Computed values

ZrTi3O8 [C222], Nb substituting for Ti (site 1 of 2), 1 in 9 / DFT (PBE) / a-axis lattice constant 5.479 Å / cell length b 10.01 Å / unit-cell edge length c 5.486 Å / doped-site bond distance d<sub>avg</sub>, averaged over the 6 nearest neighbours 1.999 Å / volumetric strain based on volume per atom 1.164 %
cobalt fluoride [#136], In<sub>Co</sub> center, -1.6% biaxial strain in the (001) plane, 1/8 doping / DFT (PBEsol) / a-axis lattice constant 4.542 Å / unit-cell edge length c 3.320 Å / doped-site bond distance d<sub>avg</sub>, averaged over the 6 nearest neighbours 2.073 Å / volumetric strain based on volume per atom 2.552 %
cubic niobium monocarbide, Ta<sub>Nb</sub> center, on 1 of 16 sublattice sites / r2SCAN meta-GGA / a-axis lattice constant 4.480 Å / doped-site bond distance d<sub>avg</sub>, averaged over the 6 nearest neighbours 2.226 Å / volumetric strain based on volume per atom -0.049 %
In<sub>2</sub>AlP<sub>3</sub> [#156], Mg<sub>In</sub> center (site 1 of 2), on 1 of 8 sublattice sites / r2SCAN meta-GGA / a-axis lattice constant 4.044 Å / unit-cell edge length c 10.06 Å / doped-site bond distance d<sub>avg</sub>, averaged over the 4 nearest neighbours 2.495 Å / volumetric strain based on volume per atom -0.603 %
SnSi<sub>5</sub> [#156] / DFT (PBE) / a-axis lattice constant 4.004 Å / unit-cell edge length c 9.830 Å
Ni3N [P6322] / DFT (PBE) / a-axis lattice constant 4.614 Å / unit-cell edge length c 4.301 Å [expt.: a = 4.622, c = 4.306 Å]
MgZnO<sub>2</sub> [#8] / DFT (PBEsol) / a-axis lattice constant 10.69 Å / cell length b 3.240 Å / unit-cell edge length c 9.073 Å
B3 zinc(II) oxide / r2SCAN meta-GGA / a-axis lattice constant 4.563 Å / crystal density 5.690 g cm⁻³ / mean distance to the closest neighbouring atom 1.976 Å / average distance from Zn to its 4 nearest neighbors 1.976 Å [expt.: a = 4.47 Å (zinc-blende); ZnO (zincite, P63mc): density = 5.6 g/cm³]
Pt3PdSi4 [Pm], Co substituting for Pt (site 2 of 3), under +1.5% of biaxial strain in the (010) plane (on the ordered crystal's own axes), 8.33% Co / DFT-LDA / a-axis lattice constant 5.622 Å / cell length b 3.460 Å / unit-cell edge length c 6.016 Å / doped-site bond distance d<sub>avg</sub>, averaged over the 10 nearest neighbours 2.574 Å / volumetric strain based on volume per atom -1.218 %
Y<sub>2</sub>GeI<sub>2</sub> [#166] / PBE+D3(BJ) / a-axis lattice constant 4.187 Å / unit-cell edge length c 31.32 Å / crystal density 5.285 g cm⁻³ / mean distance to the closest neighbouring atom 2.977 Å / mean interlayer distance 10.44 Å [expt.: a = 4.213, c = 31.48 Å (3-layer polytype)]
InGaNAs [#156] / DFT (PBE) / a-axis lattice constant 3.807 Å / unit-cell edge length c 6.270 Å / crystal density 5.769 g cm⁻³ / mean distance to the closest neighbouring atom 2.159 Å / shortest nearest-neighbor distance 1.969 Å
chalcopyrite magnesium germanium phosphide / DFT (PBE) / a-axis lattice constant 5.801 Å / unit-cell edge length c 10.76 Å / crystal density 2.916 g cm⁻³ / mean distance to the closest neighbouring atom 2.408 Å / average distance from P to its 4 nearest neighbors 2.456 Å [expt.: MgGeP2 (sphalerite, F-43m): density = 2.92 g/cm³ (298 K, X-ray)]